DFT-HSE06 predicts that Co₃Al₂Si₃O₁₂ [Ia3̄d] has a cell volume per atom of 9.4 Å3/atom. In the lab, it shows a volume of 9.41 Å³/atom (diffraction). revTPSS gives nickel sulphate [Cmcm] a cell volume per atom of 10.8 Å3/atom. As measured, it has a volume of 10.68 Å³/atom (diffraction). DFT-HSE06 gives B20 RuGe [P213] an a-axis length of 4.823 Å. Experiment gives it a = 4.85 Å (cubic). DFT-r2SCAN gives thorium oxysulfide [P4/nmm] a cell volume per atom of 17.9 Å3/atom. Measurements on it find a volume of 17.66 Å³/atom (diffraction).